DFT results

compound & space group & case & functional & remark & result & experiment \\
\hline
Ba$_2$SrIn & P4mm, tetragonal & Ba$_{\mathrm{In}}^{0}$ center, 32-atom host supercell, chemical potentials taken from the elemental phases & HSE06 & doubtful: it includes the strain energy of another functional's geometry & formation energy 1.35 eV & - \\
NaPdTl$_2$F$_6$ & I4/mmm, tetragonal & - & PET-MAD-S 1.6 (machine-learned potential) & - & elastic constant C44 17.85 GPa; Poisson's ratio (Hill average) 0.298; longitudinal speed of sound in a polycrystal 3.337 km/s; transverse speed of sound in a polycrystal 1.790 km/s; elastic Debye temperature 238.0 K & - \\
(11-20)-oriented B$_4$PAs$_2$Sb surface & R3m, rhombohedral & slab thickness = 3.4 Å & HISS+SOC & doubtful: it includes the strain energy of another functional's geometry & surface energy 1.09 J/m² & - \\
(100)-oriented ordered Sc$_{0.2}$In$_{0.6}$Ga$_{0.2}$N surface & Imm2, orthorhombic & slab thickness = 6.9 Å & PBEsol & doubtful: the cells may differ in a second way, such as a distortion that only some of them made, so their differences needn't come from the stated change & surface energy 1.40 J/m² & - \\
Zn$_6$SeTe$_5$ & Pm, monoclinic & V$_{\mathrm{Zn}}^{0}$ center (site 2 of 6), 24-atom supercell & r2SCAN & - & mean outward shift of the defect site's first shell of neighbours -0.098 Å; largest shift of a host atom 0.160 Å & - \\
YAu2Ga2 & I4/mmm & Zn substituting for Ga, 1 in 10 & PBEsol & - & density of states within about 0.4 eV of the Fermi level 0.446 states/eV per atom & - \\
Y4Al2O9 & P21/c & - & HSE06 & - & lattice constant a 7.361 Å; lattice constant b 10.45 Å; lattice constant c 11.13 Å & a = 7.378, b = 10.474, c = 11.125 Å (diffraction, on the paper's own axes) \\
Ca$_4$Mg$_3$ & R-3, rhombohedral & - & PET-MAD-S 1.6 (machine-learned potential) & - & bulk modulus 23 GPa & - \\